DFT results

Sn2Te5 (R-3m), temperature: 300 by Boltzmann equation in r2SCAN+rVV10 (remark: without scattering by electrons; metallic, and in good metals electrons carry most of the heat; the lattice part leaves out scattering by electrons, so may be too high) -> mean lattice thermal conductivity in r2SCAN at 300 K 0.70 W/(m K)
Ba2BiInS5 (Cmc2_1) by r2SCAN+rVV10 -> density 5.15 g/cm³, energy above competing phases -21 meV/atom, cohesive energy 4.30 eV/atom [measured: density = 5.118 g/cm³ (single crystal, 293 K, X-ray density, single-crystal X-ray diffraction)]
Mo3B2 (P4/mbm) by DFT-r2SCAN -> volume 11.4 Å³ per atom
(110)-oriented La12Ni6Zn surface (Im-3), NSP calculation by DFT-r2SCAN -> work function 2.72 eV
Mn4PdS8 (C2/m) by DFT-r2SCAN -> shear modulus 26 GPa, Young's modulus 68 GPa
La2MgMnO6 (R-3) by DFT-r2SCAN -> energy of formation -3.19 eV per atom
ordered Mg0.5Cd0.25Zn0.25S (Pmn2_1) by DFT-HSE06 -> theoretical band gap 3.59 eV
La2InGe2 (P4/mbm) by r2SCAN+rVV10 -> energy of formation -0.89 eV per atom
LiAgGa2Te4 (I-4) by DFT-r2SCAN -> electronic permittivity by r2SCAN 8.02
Sr2PdGa3 (P6/mmm), (20-21) surface by DFT-r2SCAN -> work function 3.46 eV
ZnSnAsP (I2_12_12_1), temperature: 300, mass of: Sn, mass: 72.6 by Boltzmann equation in r2SCAN, with Sn's mass set to 72.6 -> mean lattice thermal conductivity at 300 K by the Boltzmann equation in r2SCAN, with one element's mass changed 19.77 W/(m K), lattice thermal conductivity in its best direction at 300 K by the Boltzmann equation in r2SCAN, with one element's mass changed 21.19 W/(m K), lattice thermal conductivity in its worst direction at 300 K by the Boltzmann equation in r2SCAN, with one element's mass changed 18.29 W/(m K), ratio of the best direction's lattice thermal conductivity to the worst's at 300 K by the Boltzmann equation in r2SCAN, with one element's mass changed 1.16, mean lattice thermal conductivity with one isotope of each element at 300 K by the Boltzmann equation in r2SCAN, with one element's mass changed 20.43 W/(m K), mean width of the phonons, as a share of their frequency, at 300 K by the Boltzmann equation in r2SCAN, with one element's mass changed 0.82 %
LuZrN2 (R-3m) by the Boltzmann equation for a metal (on r2SCAN's electron-phonon coupling, with PBEsol's spin-orbit correction) -> mean free path of electrons at 300 K in r2SCAN, with any correction for spin-orbit coupling 8.1 nm, phonon-limited resistivity at 300 K in r2SCAN, with any correction for spin-orbit coupling 14.24 μΩ cm, resistivity at 300 K of a square wire 8 nm wide in r2SCAN, with any correction for spin-orbit coupling 28.8 μΩ cm, Drude lifetime of the electrons at 300 K in r2SCAN, with any correction for spin-orbit coupling 8.5 fs, ratio of the highest to the lowest resistivity by direction in r2SCAN, with any correction for spin-orbit coupling 1.01, phonon-limited resistivity at 300 K along the best direction in r2SCAN, with any correction for spin-orbit coupling 14.12 μΩ cm
inverse perovskite La3InN by anisotropic Eliashberg theory in r2SCAN -> superconducting temperature by anisotropic Eliashberg theory in r2SCAN, with any correction for spin-orbit coupling 0.0 K
Mg6Al7 (R-3m), temperature: 300 by Boltzmann equation in r2SCAN -> mean width of the phonons, as a share of their frequency, at 300 K by the Boltzmann equation in r2SCAN 2.30 %, share of the lattice thermal conductivity that is tunnelling between modes at 300 K by the Boltzmann equation in r2SCAN 13.33 %
(130)-oriented Ca2CdP2 surface (Cmc2_1) by DFT-r2SCAN -> ionization potential 3.69 eV
ScZr3N4 (Pm-3m) by DFT-PBEsol -> shear modulus 171 GPa, Young's modulus 421 GPa
ordered Mg0.75Cd0.25S (Pmn2_1) by DFT-r2SCAN -> energy of formation -1.45 eV per atom
ordered Ge0.5Si0.5S2 (I-4) by DFT-r2SCAN -> lattice thermal conductivity along a at 300 K by the Boltzmann equation in r2SCAN 8.28 W/(m K), lattice thermal conductivity along b at 300 K by the Boltzmann equation in r2SCAN 8.28 W/(m K), lattice thermal conductivity along c at 300 K by the Boltzmann equation in r2SCAN 11.09 W/(m K), free path beyond which half of the heat is carried at 300 K by the Boltzmann equation in r2SCAN 49.5 nm, mean lattice thermal conductivity with one isotope of each element at 300 K by the Boltzmann equation in r2SCAN 9.42 W/(m K), share of the heat-carrying phonons' scattering that is by four-phonon collisions at 300 K by the Boltzmann equation in r2SCAN 10.4 %
HfGeS (P4/nmm) by r2SCAN+rVV10 -> energy of formation -1.23 eV per atom
Pb2Y2O7 (Fd-3m) by AMSET (on r2SCAN's bands) -> mobility of electrons in the photodiode 107.3 cm²/(V s), mobility of holes in the photodiode 6.1 cm²/(V s)
defect chalcopyrite MnGa2Se4 by DFT-HSE06 -> theoretical least direct gap 2.70 eV, theoretical band gap with spin-orbit coupling 2.65 eV [measured: optical gap = 2.5 eV (at 298 K, from a Tauc plot of absorption, on a single crystal), band gap = 2.5 eV (single crystal, 298 K, optical absorption edge)]
MgScAlO4 (R3m) by DFT-HSE06 -> electronic permittivity 3.25, lowest optical vibration at Γ 149 cm⁻¹, highest vibration at Γ, with the longitudinal shift 819 cm⁻¹
Rb2HfS3 (Pnma) by DFT-HSE06 -> theoretical least direct gap 2.90 eV
Ir2HfSi (Cmcm) by DFT-r2SCAN -> width of the hyperbolic range of photon energy 0.00 eV, chroma C* 5, lightness L* 75, redness a* -5, yellowness b* 1, least plasma energy over polarisations 2.43 eV